Calculated properties

crystal, space group, functional, calculated minimum direct band gap [eV], expt.
Bi3SbO7, P-1, DFT-r2SCAN, 2.93, "band gap = 2.71 eV (powder, UV-vis diffuse reflectance)"